Computed values

Compound & Space group & Case & Functional & Result & experiment \\
\hline
monoclinic C$_{6}$H$_{4}$N$_{2}$Se & P2$_{1}$/c & - & DD-RSH-CAM & calculated minimum direct energy gap 5.892 eV & - \\
Mg2CdHgTe4 & I-4 & - & WC & calculated minimum direct energy gap 1.068 eV & - \\
triclinic C$_{15}$H$_{26}$O$_{3}$S & P1 & at 1.5 GPa & evGW0@r2SCAN & calculated minimum direct energy gap 7.381 eV & - \\
orthorhombic Cs$_{2}$Na$_{2}$NiPdSe$_{4}$ & Pmm2 & - & hybrid DFT (HSE06) & calculated minimum direct energy gap 1.728 eV; hole effective mass (harmonic mean over directions) 0.746 m_0 & - \\
Ruddlesden-Popper Ba2SnO4 & I4/mmm & - & hybrid DFT (HSE06) & calculated minimum direct energy gap 4.794 eV; median optical transition energy 10.54 eV & - \\
rhombohedral rubidium potassium silver antimonide (Rb$_{2}$KAg$_{3}$Sb$_{2}$) & R-3m & +2% biaxial strain in the (10-10) plane, other dimensions held & GW (G0W0@r2SCAN) & calculated minimum direct energy gap 2.039 eV & - \\
high-pressure clinoenstatite (magnesium metasilicate) & C2/c & +2% biaxial strain in the (100) plane & hybrid DFT (HSE06) & calculated minimum direct energy gap 6.572 eV; median optical transition energy 14.57 eV & unstrained MgSiO3 (enstatite, Pbca): band gap 8.8 eV (300 K, normal-incidence specular reflectance) \\
rhombohedral In$_{4}$Al$_{3}$PAs$_{6}$ & R3m & - & DFT (r2SCAN) & calculated minimum direct energy gap 0.914 eV & - \\
cubic GeSiO$_{3}$ & Pm-3m & on the lattice of GeTiO3 & HSEsol & calculated minimum direct energy gap 3.699 eV; median optical transition energy 6.878 eV & - \\
pseudowollastonite-type strontium metasilicate & - & -1% biaxial strain in the (010) plane & hybrid DFT (HSE06) & calculated minimum direct energy gap 6.523 eV & - \\
hexagonal cesium rubidium potassium phosphide (Cs$_{4}$RbKP$_{2}$) & P-62m & - & hybrid DFT (HSE06) & calculated minimum direct energy gap 0.813 eV & - \\
orthorhombic BTO & - & +3.6% shear strain between [001] and [010] & hybrid DFT (HSE06) & calculated minimum direct energy gap 4.212 eV; strain energy per atom 0.733 meV per atom; τ 0.457 GPa & unstrained BaTiO3 (P4mm): smallest direct gap 3.05 eV (298 K, optical absorption) \\
Hf2MoWO10 & Pm & -0.5% biaxial strain in the (001) plane & HSE06@PBE & calculated minimum direct energy gap 2.821 eV & - \\
tetragonal strontium scandium oxide (Sr$_{2}$Sc$_{2}$O$_{5}$) & P4/mmm & -3% uniaxial strain along [100] & hybrid DFT (HSE06) & calculated minimum direct energy gap 3.584 eV; strain energy per atom 0.568 meV per atom; uniaxial stress (tension positive) -0.531 GPa & - \\
rhombohedral thallium hexafluoroantimonate & R-3 & - & TM & calculated minimum direct energy gap 3.956 eV & - \\
monoclinic Hg$_{2}$Zn$_{2}$S$_{3}$Te & Cm & - & hybrid DFT (HSE06) & calculated minimum direct energy gap 0.989 eV; median optical transition energy 5.404 eV & - \\
triclinic C$_{8}$H$_{14}$O$_{4}$ & P1 & +1% biaxial strain in the (010) plane, other dimensions held & r2SCAN0 & calculated minimum direct energy gap 8.025 eV & - \\
tetragonal barium zirconium nitride (BaZrN$_{2}$) & P4/nmm & +3% uniaxial strain along [001], other dimensions held & DSH & calculated minimum direct energy gap 2.458 eV & unstrained BaZrN2 (P4/nmm): smallest direct gap 1.99 eV (298 K, diffuse reflectance) \\
monoclinic rubidium lithium copper arsenide (RbLiCuAs) & P2$_{1}$/m & +1% biaxial strain in the (001) plane & hybrid DFT (HSE06) & calculated minimum direct energy gap 1.690 eV; strain energy per atom 0.732 meV per atom; average in-plane stress (tensile positive) 0.451 GPa & - \\
tetragonal ordered Zr$_{0.75}$Ti$_{0.25}$O$_{2}$ & I-42m & - & DFT (r2SCAN) & calculated minimum direct energy gap 3.967 eV & - \\
wolframite indium tantalate & - & - & HSE06@PBE & calculated minimum direct energy gap 5.638 eV & - \\
chalcopyrite silver aluminium sulfide & - & - & TPSS & calculated minimum direct energy gap 2.142 eV & band gap 3.13 eV (chalcopyrite) \\
Hf3Br2Cl4 & P3m1 & -1.5% biaxial strain in the (0001) plane & HSE06+D3 & calculated minimum direct energy gap 2.093 eV; hole effective mass (harmonic mean over directions) 0.517 m_0; strain energy per atom 6.130 meV per atom; average in-plane stress (tensile positive) -2.842 GPa & - \\
RbAsH4 & C2 & - & DFT (PBEsol) & calculated minimum direct energy gap 2.366 eV & - \\
trigonal Sn$_{2}$GeSeTe$_{2}$ & P3m1 & -1% biaxial strain in the (0001) plane & hybrid DFT (HSE06) & calculated minimum direct energy gap 0.579 eV; strain energy per atom 1.435 meV per atom; average in-plane stress (tensile positive) -0.777 GPa & - \\
B7As3Sb4 & R3 & -3.6% biaxial strain in the (0001) plane & mTASK & calculated minimum direct energy gap 2.190 eV & - \\
triclinic C$_{18}$H$_{4}$I$_{4}$N$_{4}$S$_{4}$ & P-1 & at 2 GPa & hybrid DFT (HSE06) & calculated minimum direct energy gap 2.039 eV & - \\
LaHfSbO6 & P312 & +0.5% biaxial strain in the (11-20) plane & hybrid DFT (HSE06) & calculated minimum direct energy gap 5.260 eV; median optical transition energy 10.92 eV; strain energy per atom 0.354 meV per atom; average in-plane stress (tensile positive) 1.017 GPa & - \\
Mg2Cu4SiGeS6Se2 & Cm & - & hybrid DFT (HSE06) & calculated minimum direct energy gap 2.071 eV; hole effective mass (harmonic mean over directions) 0.574 m_0 & - \\
orthorhombic carbon dioxide & Pbcn & -0.75% biaxial strain in the (100) plane & HSE06+D3 & calculated minimum direct energy gap 8.361 eV & - \\
monoclinic Sr$_{2}$As$_{2}$O$_{2}$Se$_{3}$ & C2/m & on the lattice of Sr2Sb2O2Se3 & hybrid DFT (HSE06) & calculated minimum direct energy gap 1.601 eV & - \\
Ga2Se2Te & I41md & +1.5% biaxial strain in the (001) plane, other dimensions held & r2SCANh & calculated minimum direct energy gap 2.671 eV & - \\